Crystal	Space group	System	Method	Remark	Result	measured
MoCo2	Fd-3m, cubic	-	SevenNet-0 (machine-learned potential)	-	Voigt–Reuss–Hill shear modulus 63.73 GPa; isotropic Young's modulus in the Voigt–Reuss–Hill (VRH) scheme 177.0 GPa; C11 329.9 GPa; C12 233.4 GPa; C44 76.78 GPa	-
WOs2Al	Fm-3m	-	DFT (r2SCAN)	-	N(E) within ~0.2 eV of E_F 0.653 states/eV per atom; average Fermi velocity 3.588 10⁵ m/s	-
K3NaTe2O6	P-3, trigonal	-1.2% biaxial strain in the (0001) plane	r2SCAN+D4	-	cell volume per atom 17.6 Å³ per atom	-
C15 HfV2	Fd-3m	-2% biaxial strain in the (001) plane	SevenNet-0 (machine-learned potential)	-	cell volume per atom 16.2 Å³ per atom	unstrained HfV2 (Fd-3m): volume 16.80 Å³/atom (diffraction)
Y2OTe2	P-6m2	-	DFT-PBE	-	density 5.341 g/cm^3; mean NN distance 2.735 angstrom; cell length a 4.005 angstrom; c-axis length 10.05 angstrom; mean O-site bond distance (CN = 3) 2.312 angstrom	-
LiCu3O2	R-3m, rhombohedral	-	GW (G0W0 from LDA)	-	computed direct gap E_g,dir 2.226 eV	-
rutile (TiO2)	-	-1.5% uniaxial strain along [001]	PET-MAD-S 1.6 (machine-learned potential)	-	cell volume per atom 10.3 Å³ per atom	unstrained TiO2 (P42/mnm): volume 10.41 Å³/atom (diffraction)
Y2CoGa8	P4/mmm	-	MACE-MPA-0 (machine-learned potential)	-	cell volume per atom 18.3 Å³ per atom	-
Sr2NiMoO6	I4/m	-	r2SCAN+rVV10	-	magnetization M 0.20 μB/atom	-
monoclinic SrC2	-	-2% uniaxial strain along [001]	MACE-MPA-0+D3(BJ) (machine-learned potential)	-	cell volume per atom 18.7 Å³ per atom	unstrained SrC2 (C2/c): volume 19.25 Å³/atom (diffraction)
Pt2Pd2GeSi3	Pm, monoclinic	-1.5% biaxial strain in the (001) plane	DFT (LDA)	-	cell length a 5.482 angstrom; length of lattice vector b 3.506 angstrom; c-axis length 6.069 angstrom; density 10.82 g/cm^3; mean NN distance 2.409 angstrom; shortest bond length from Ge to its first coordination sphere 2.482 angstrom	-
Ba2SnZrO6	P4/mmm, tetragonal	-	DFT-PBE	doubtful	harmonic mean of the directional hole effective masses 1.343 m_0	-
TiVGe4	F222, orthorhombic	+3% uniaxial strain along [010], other dimensions held	DFT-PBEsol	-	N(E) within ~0.2 eV of E_F 0.476 states/eV per atom; energy relative to the unstrained structure 9.661 meV atom⁻¹; axial stress under uniaxial loading (tensile positive) 6.706 GPa	-
ThPd2Si2	I4/mmm, tetragonal	+0.8% biaxial strain in the (001) plane	DFT (r2SCAN)	-	computed band gap 0.00 eV	-
B2 CuZr	-	-1% uniaxial strain along [110]	EAM (force field)	-	energy relative to the unstrained structure 0.893 meV atom⁻¹; axial stress under uniaxial loading (tensile positive) -1.714 GPa	-
CrPCl	-	sheet, +3% uniaxial strain in its plane, at right angles to a shortest lattice vector	DFT-PBE	-	computed band gap 0.80 eV	-
ordered Cd0.5Zn0.5O	R3m, rhombohedral	at 8 GPa	DFT (LDA)	without LO-TO splitting	maximum zone-center phonon frequency (no LO-TO splitting) 614 1/cm	-
PdAg2Cu3Sn2	Pm	-0.8% uniaxial strain along [100]	DFT-PBE	-	N(E) within ~0.2 eV of E_F 0.317 states/eV per atom; axial stress under uniaxial loading (tensile positive) -0.498 GPa	-
WSeTe	P6_3mc, hexagonal	-	DFT (LDA)	-	computed direct gap E_g,dir 1.367 eV	-
ordered Sn0.75Ge0.25Se	P4/mmm, tetragonal	-	DFT (LDA)	-	cell volume per atom 24.5 Å³ per atom	-
Zr3CN2	C2/m	C2/m order with 50% unlike pairs	DFT (r2SCAN)	-	density 6.995 g/cm^3; mean NN distance 2.298 angstrom; cell length a 17.00 angstrom; length of lattice vector b 3.276 angstrom; c-axis length 5.674 angstrom; angle β between the conventional lattice vectors a and c 109.5 deg	-
Pb2BiNbO6	Amm2	-3% biaxial strain in the (010) plane, other dimensions held	mBJ	-	average electron effective mass 0.91 m_0	-
MnFePtCo	Pmmm, orthorhombic	-	DFT-PBE	-	cell volume per atom 13.4 Å³ per atom	-
La2FeAlO6	R-3	-	vdW-DF-cx	-	N(E) within ~0.2 eV of E_F 0.599 states/eV per atom; spin polarization around the Fermi energy -12.49 %; largest single-site spin moment (m_max) 3.252 μB	-
ordered Mg0.8Cd0.2Se	R3m, rhombohedral	-	DFT-PBE	-	average electron effective mass 0.17 m_0	-
ordered Mg0.5Zn0.5O	P3m1, trigonal	-1% biaxial strain in the (0001) plane	WC	-	computed band gap 1.71 eV	Mg0.5Zn0.5O (alloy): band gap 4.5 eV (film)
Ru7Co	Im-3m, cubic	-	DFT-PBE	doubtful	N(E) within ~0.2 eV of E_F 2.252 states/eV per atom	-
SnGe4S2Se3	R3m, rhombohedral	+2% biaxial strain in the (10-10) plane, other dimensions held	DFT (LDA)	-	energy relative to the unstrained structure 5.967 meV atom⁻¹; average in-plane normal stress (+ tensile, − compressive) 2.262 GPa	-
Ni3Cu3Sn2	Pm, monoclinic	+1% uniaxial strain along [100]	rev-vdW-DF2	-	N(E) within ~0.2 eV of E_F 0.501 states/eV per atom	-
ZrTaC2	P-3m1, trigonal	-	PET-OMat-S (machine-learned potential)	-	cell volume per atom 12.1 Å³ per atom	-
TaSnSe4	P-3m1	-1.5% biaxial strain in the (0001) plane	DFT-PBEsol	-	N(E) within ~0.2 eV of E_F 0.320 states/eV per atom	-
Fe2Co2PdNi	P4/mmm, tetragonal	-	AM05	-	magnetization M 1.67 μB/atom	-